DFT results

We ran PET-MAD-S 1.6 (machine-learned potential) on Al5P4As (space group R3m) and found that its Hill shear modulus is 45.97 GPa, its polycrystalline Young's modulus (Hill) is 115.1 GPa, its C11 is 147.4 GPa, its C12 is 46.69 GPa, its C13 is 37.08 GPa and its C33 is 158.3 GPa.
We ran GW (G0W0@PBE) on ZrHf2GeO8 (space group Pmm2) and found that its computed energy band gap is 2.36 eV.
As measured, Se (P21/c) has a volume of 30.13 Å³/atom (diffraction). We ran PBE+D3(BJ) on Se (space group C2/m) and found that its volume per atom is 22.0 Å³ per atom.
When K5SCl3 (space group P-62m) is calculated with LDA, the computed minimum direct energy gap is 0.747 eV.
When HgCdSSe (space group P3m1) (uniaxially strained by -0.8% along [0001]) is calculated with Stillinger-Weber (force field), the volume per atom is 26.3 Å³ per atom.
We ran PBE+D3(BJ) on TaSe2 (space group P63/mmc) and found that its density of states within about 0.2 eV of the Fermi energy is 0.775 states/eV per atom.
When NbMoSe4 (space group P21/m) is calculated with rev-vdW-DF2, the computed energy band gap is 0.00 eV.
When FeSn2H6 (space group Fm-3m) is calculated with GGA-PBE, the formation enthalpy is 0.27 eV/atom.